First-principles data

| Crystal | Symmetry | observed | Theory | Modulus of elasticity in shear [GPa] | E [GPa] |
|---|---|---|---|---|---|
| Mn3Sn | Pm-3m | - | r²SCAN | 53 | 129 |
| Cu2Be7O9 | P-4b2 | - | r²SCAN+U | 130 | 325 |
| Ti2ReB3 | Pnma | - | r²SCAN | 220 | 522 |
| FeSiP3O11 | R-3c | - | r²SCAN+U | 40 | 95 |
| Be2(BO3)(NO3) | Pma2 | - | r²SCAN | 33 | 89 |
| Rh5BeAl4 | P4/mmm | - | r²SCAN | 120 | 303 |
| YAuZn4 | P-6m2 | - | r²SCAN | 48 | 124 |
| Mn3PdC | Pm-3m | - | r²SCAN | 80.1 | 200 |
| MnTe | F-43m | MnTe (F-43m): Young's modulus = 34 GPa (film, nanoindentation on the) | r²SCAN+rVV10 | 12 | 32 |
| Fe3(HPO4)(H2PO4)(OH)6·6H2O | P1 | - | r²SCAN+U+rVV10 | 30 | 78 |
| TeO2 | P21/c | TeO2 (P41212): Young's modulus = 45 GPa; TeO2 (paratellurite, P41212): shear modulus = 20.4 GPa (298 K, isotropic average) | r²SCAN+D4 | 17 | 43 |
| NiPdSi | Pnma | - | r²SCAN | 66 | 178 |